Q: What does PBE give for CoAuC₂Se₂ in Pc (biaxially strained by -1.5% in the (001) plane)?
A: The volume per atom is 13 Å³ per atom.

Task: estimate the LDA result for PbSe in F-43m.
Answer: volume per atom 38 Å³ per atom
In experiments on PbSe (Fm-3m), the volume is 28.67 Å³/atom (298 K, diffraction).